{"compound": "W2MoCo3", "space_group": "No. 25", "method": "PET-OMat-S (machine-learned potential)", "remark": "without LO-TO splitting", "maximum zone-center phonon frequency (no LO-TO splitting) [cm⁻¹]": 234}
{"compound": "LiYbCd", "space_group": "No. 187", "method": "r2SCAN", "a [Å]": 4.922, "c [Å]": 10.74, "ρ [g/cc]": 6.464, "average nearest-neighbour interatomic distance [Å]": 3.004, "distance from ytterbium to the closest atom in its first coordination shell [Å]": 3.312, "longest Yb–neighbour distance in the first coordination sphere [Å]": 3.587}
{"compound": "SeBr3", "space_group": "No. 8", "method": "DD-r2SCANH", "calculated VBM–CBM gap [eV]": 2.9}
{"compound": "VCu6In", "space_group": "No. 123", "method": "r2SCAN+rVV10", "remark": "not the ground state", "density of states N(E) averaged over approximately E_F ± 0.2 eV [states/eV per atom]": 0.370, "spin polarization ratio near the Fermi energy [%]": -24.14, "highest spin moment of any atom [Bohr magnetons]": 1.953}
{"compound": "C9H3Cl2NO2S", "space_group": "No. 15", "system": "external pressure of 3 GPa", "method": "rVV10", "calculated lowest direct band-gap energy E_dir [eV]": 2.503}
{"compound": "YScCSe", "space_group": "No. 186", "method": "OFR2", "cell volume per atom [Å³/atom]": 18}
{"compound": "Ti3Ni4", "space_group": "No. 139", "method": "HSE06", "cell volume per atom [Å³/atom]": 13, "measured": "Ti3Ni4 (R-3): volume 13.23 Å³/atom (diffraction)"}
{"compound": "In4GaN5", "space_group": "I-4", "method": "SevenNet-l3i5+D3(BJ) (machine-learned potential)", "formation enthalpy [eV per atom]": -0.1}
{"compound": "CsRbBr2I4", "space_group": "No. 166", "method": "MS0", "calculated VBM–CBM gap [eV]": 2.1}
{"compound": "InAlCl6", "space_group": "No. 5", "system": "+1.5% strain along the [100] axis, no transverse cell relaxation", "method": "EV93", "median optical transition energy E_med [eV]": 9.791}
{"compound": "PdPtGe", "space_group": "No. 186", "system": "biaxial ε_∥ = +2.4%, (0001) plane", "method": "TM", "calculated VBM–CBM gap [eV]": 0.0}
{"compound": "Ba3ScMn2O9", "space_group": "No. 164", "method": "AM05", "remark": "doubtful: it includes the strain energy of another functional's geometry", "formation enthalpy [eV per atom]": -2.6}
{"compound": "LaYTi2O6", "space_group": "P4/mmm", "method": "SCAN", "remark": "doubtful: it includes the strain energy of another functional's geometry", "formation enthalpy [eV per atom]": -3.4}
{"compound": "BaSrZr2O6", "space_group": "No. 160", "system": "external pressure of 20 GPa", "method": "r2SCAN", "cell volume per atom [Å³/atom]": 13}
{"compound": "C14H26NiO6", "space_group": "No. 2", "method": "r2SCAN", "remark": "doubtful", "reciprocal of the direction-averaged inverse hole effective mass [m0]": 6.384}
{"compound": "Pb4Cu4TeSSe4", "space_group": "P-1", "system": "-2.4% biaxial strain in the (100) plane", "method": "MACE-MPA-0 (machine-learned potential)", "strain energy per atom [meV atom⁻¹]": 3.381, "average of the two in-plane principal stresses (tension taken as positive) [GPa]": -0.916}
{"compound": "Nb2SeS", "space_group": "No. 25", "system": "ordering with Pmm2 symmetry, 25% of pairs unlike", "method": "PBEsol", "density of states N(E) averaged over approximately E_F ± 0.4 eV [states/eV per atom]": 0.646}
{"compound": "Nb5Se4", "space_group": "I4/m", "method": "PBEsol", "formation enthalpy [eV per atom]": -0.8}
{"compound": "InS", "space_group": "No. 225", "system": "external pressure of 1.5 GPa", "method": "LDA", "cell volume per atom [Å³/atom]": 21, "measured": "InS (Pnnm) at ambient pressure: volume 23.29 Å³/atom (diffraction)"}
{"compound": "W3Pt2", "space_group": "No. 194", "method": "HSE06", "calculated VBM–CBM gap [eV]": 0.0}
{"compound": "HfAgSi2", "space_group": "No. 129", "method": "HSE06", "remark": "without LO-TO splitting", "maximum zone-center phonon frequency (no LO-TO splitting) [cm⁻¹]": 310}
{"compound": "Ag4NiIn3", "space_group": "No. 10", "system": "biaxial ε_∥ = +1%, (100) plane", "method": "PET-OMat-S (machine-learned potential)", "cell volume per atom [Å³/atom]": 19}
{"compound": "CaPb2S3", "space_group": "No. 164", "method": "HISS", "electron effective mass m* [m0]": 0.26}
{"compound": "GaAl4N2As3", "space_group": "I-4m2", "system": "at 3 GPa", "method": "r2SCAN", "a [Å]": 3.642, "c [Å]": 24.71, "ρ [g/cc]": 4.360, "average nearest-neighbour interatomic distance [Å]": 2.144, "distance from arsenic to the closest atom in its first coordination shell [Å]": 2.349, "longest As–neighbour distance in the first coordination sphere [Å]": 2.367}